crystal	space group	case	method	remark	result	experiment
hexagonal boron nitride	-	+0.75% isotropic strain within the (0001) plane	GW (G₀W₀@PBE)	-	computed smallest direct gap 4.822 eV	BN (hexagonal layered, P63/mmc): smallest direct gap = 6.36 eV (film, 300 K, photocurrent excitation spectroscopy)
CrFeGa₂	P4/mmm	+2.4% axial strain in the [110] direction	PBE	-	volume 13.5 Å³/atom	-
Sn2SSe3	-	sheet	PBEsol	-	computed smallest direct gap 0.868 eV	-
CdZnO2	Pmc21	+1% uniaxial strain along [001]	PBE	-	longest distance from O to its first shell of neighbours 2.245 Å; mean transverse strain -0.347 %	-
AgBPb	P6₃/mmc	-	PBEsol	-	formation energy 1.11 eV/atom	-
VAsI	-	sheet	LDA	-	magnetic moment 0.33 μB/atom	-
Na8Cu3V2O10	Cm	-	PBE+U	-	formation energy -1.60 eV/atom	-
In₂GeSiO₇	Cm	-	r²SCAN	without LO-TO splitting	highest zone-center phonon 1095 cm-1	-
InGa₂Al₃Sb₆	Pm	-	r²SCAN	without LO-TO splitting	highest zone-center phonon 325 cm-1	-
vanadium disulfide (VS₂)	-	sheet	LDA	-	work function 5.65 eV	-
Mg₃Zn₅S₇Se	P3m1	-2% isotropic strain within the (112̄0) plane	PET-OMat-S (machine-learned potential)	-	volume 21.2 Å³/atom	-
CdSn2ZnO4	Imm2	at 3 GPa	rev-vdW-DF2	-	computed smallest direct gap 1.090 eV	-
Pb₄SnSe₅	I4/mmm	+3% isotropic strain within the (001) plane	PET-OMat-S (machine-learned potential)	-	energy relative to the unstrained cell 17.57 meV/atom; mean in-plane stress, positive in tension 2.987 GPa	-
Al2B4N3P3	Cm	-3% biaxial strain in the (001) plane, other dimensions held	PBE+D3(BJ)	-	mean distance to the nearest neighbour 1.625 Å; shortest distance from P to its first shell of neighbours 1.748 Å; longest distance from P to its first shell of neighbours 1.866 Å	-
Co₂InNi	Cmmm	-	PBEsol	-	formation energy 0.25 eV/atom	-
Al2PAs	R3m	-	r2SCAN+D3(BJ)	-	hole mass (harmonic mean over directions) 0.309 m_e	-
KCo₂In₉	P6/mmm	+3% isotropic strain within the (101̄0) plane	AM05	-	density of states within about 0.4 eV of the Fermi level 0.410 states/eV per atom	-
BiScSe2Te	-	sheet	PBEsol	doubtful	ionization potential 5.32 eV	-
GeZr₃O₈	P4̄m2	with the lattice vectors of HfZr₃O₈	PBE	-	mean distance to the nearest neighbour 2.041 Å; mean distance from the Ge site to its 4 nearest neighbours 2.010 Å	-
ZrTaN₂	P3̄m1	-	PBE	-	density of states within about 0.2 eV of the Fermi level 0.423 states/eV per atom; mean Fermi velocity 4.944 10⁵ m/s	-
Zr6BSn2	P-62m	-	PBE	-	formation energy -0.49 eV/atom	-
Zn₂NBr	-	sheet, biaxial strain ε_∥ = -1%	HSE06@PBE	doubtful	electron affinity 3.35 eV	-
PtPd2NiGe4	Pm	-	PET-OMat-S (machine-learned potential)	-	bulk modulus 125 GPa	-
manganese orthogermanate (Mn₂GeO₄)	P2₁2₁2₁	-	r²SCAN	-	magnetic moment 0.00 μB/atom	-
zinc-blende ZnTe	-	+3% isotropic strain within the (001) plane	GW (G₀W₀@PBEsol)	-	computed band gap 1.93 eV	unstrained ZnTe (zincblende, F-43m): band gap = 2.28 eV (300 K)
Hf₂ZrSnO₈	Pmm2	-	r²SCAN	-	electron effective mass 0.47 m_e	-
TlNbSn2	P63mc	-	r²SCAN	-	density of states within about 0.2 eV of the Fermi level 0.506 states/eV per atom	-
Sc₄Al₃N₇	R3m	-	PBEsol	doubtful: the gap is so narrow that the bands may be inverted	hole mass (harmonic mean over directions) 0.438 m_e	-
Pb3ZrO5	I4/mcm	-	SevenNet-l3i5 (machine-learned potential)	without LO-TO splitting	highest zone-center phonon 685 cm-1	-
orthorhombic perovskite barium titanate	-	-	GLLB-SC	-	electron effective mass 1.01 m_e	BaTiO3 (P4mm): electron mass = 6.5 m_e
Pb₂SSe	R3̄m	-	PW91	-	computed band gap 0.44 eV	PbS0.5Se0.5 (alloy, Fm-3m): band gap = 0.33 eV (300 K)
Lu2CoIn3	P63/mmc	-1.2% uniaxial strain along [0001]	MACE-MPA-0 (machine-learned potential)	-	volume 21.5 Å³/atom	-